Within r2SCAN, SrCoGe2O6 [C2/c] is found to have a B_0 of 111 GPa.
Within r2SCAN, a neutral vacancy on the platinum sublattice (V_Pt) in ErPt₂Si₂ [P4/nmm, tetragonal] (Pt-rich regime) is found to have a formation energy of 1.80 eV.
The (0001) facet of La₂C [R3̄m, rhombohedral] was studied in PBEsol, where its E_surf equals 0.44 J m⁻².
Within OFR2, Fe5IrSi2 [P-4m2] is found to have a heat of formation of -0.32 eV/atom.
Within HSE06, on the structure from r2SCAN, Gd₃FeO₆ [Cmc2₁, orthorhombic] is found to have an electronic part of the relative permittivity (ε_el) of 4.07.
Within r2SCAN, MgMoN2 [P63/mmc] is found to have a DOS effective mass of electrons m_de of 3.57 m0, a hole DOS mass of 0.49 m0, a closest approach in energy of the next band to the lowest conduction band in the vicinity of the CBM of 0.00 eV, a minimum directional electron effective mass of 0.43 m0, a splitting between the spin-up and spin-down conduction band minima of 0.00 eV and a splitting between the lowest and next conduction bands at the conduction band minimum of 0.00 eV.
Within r2SCAN, the (100) facet of Ag₂ZnSiTe₄ [I4̄, tetragonal] (remark: perhaps lowered by a distortion) is found to have an E_surf of 0.35 J m⁻².
The (111) surface of Hf2Ti3Si4 [P41212] was studied in r2SCAN, where its E_surf equals 2.32 J m⁻².
Within r2SCAN+rVV10, spinel magnesium gallium oxide is found to have a calculated band-gap energy of 4.05 eV.
Within r2SCAN, Zr₃O [R3̄c, rhombohedral] is found to have a net spin moment of 0.00 μ_B/atom.
Within r2SCAN+rVV10, the (211) facet of TaW₃ [Fm3̄m, cubic] is found to have an E_surf of 4.05 J m⁻².
Within LDA, Y₅Zr₃N₈ [R3̄m, rhombohedral] is found to have a mean atomic volume of 12.9 A^3/atom.
Within HSE06, Ti₂Sn₃O₁₀ [Cmm2, orthorhombic] is found to have a minimum direct CB1–CB2 splitting near the CBM (HSE06, up to 5 eV) of 0.25 eV.
Ba₂Ta₂O₇ [Cmcm, orthorhombic] was studied in an optimally tuned hybrid with spin-orbit coupling, where its calculated band-gap energy equals 5.01 eV.
Within r2SCAN+rVV10, the (011) surface of La7Ru3 [Pnma] is found to have a work function φ of 2.60 eV.
Within BEEF-vdW, on RPBE's structures, the (101̄1) facet of TaBeB [P6̄m2, hexagonal] is found to have an energy of adsorption E_ad of oxygen at the BEEF-vdW level of -2.53 eV.
scheelite-type YVO4 [I41/a] was studied in r2SCAN+rVV10, where its mean atomic volume equals 11.7 A^3/atom. Experiment gives YVO4 (I41/amd) a volume of 13.28 Å³/atom (diffraction).
Ba₂₄NiZr₅O₃₆ [P3̄, trigonal] was studied in r2SCAN, where its B_0 equals 82 GPa.
The (010) surface of Y2NiIn2Sn4 [Cmmm] was studied in RPBE, where its H adsorption energy (RPBE) equals 0.03 eV, its DFT-RPBE OH adsorption energy equals -1.41 eV and its relative adsorption energy E_ad(H) − E_ad(OH) at the RPBE level equals 1.43 eV.
Within r2SCAN+rVV10, trifluoromethyl iodide (CIF₃) [Cmce, orthorhombic] is found to have a net spin moment of 0.00 μ_B/atom.
SrCu2SnSe4 [I-4] was studied in HSE06, where its calculated smallest direct gap equals 0.86 eV and its calculated band gap with SOC equals 0.79 eV.
Ti₅TaB₃ [C2/m, monoclinic] was studied in r2SCAN, where its calculated band-gap energy equals 0.00 eV.
A neutral vacancy on the gallium sublattice (V_Ga) in β-NaFeO2-type lithium selenogallate was studied in r2SCAN+rVV10, where its change in total cell magnetization due to one vacancy equals 1 μB.
Within PBEsol, an interstitial fluorine atom (Fᵢ) in Dy₂FeN₃ [Immm, orthorhombic] (remark: with one N atom pushed out of its site) is found to have a relaxation volume Ω_rel of an interstitial fluorine atom of 12.4 Å³.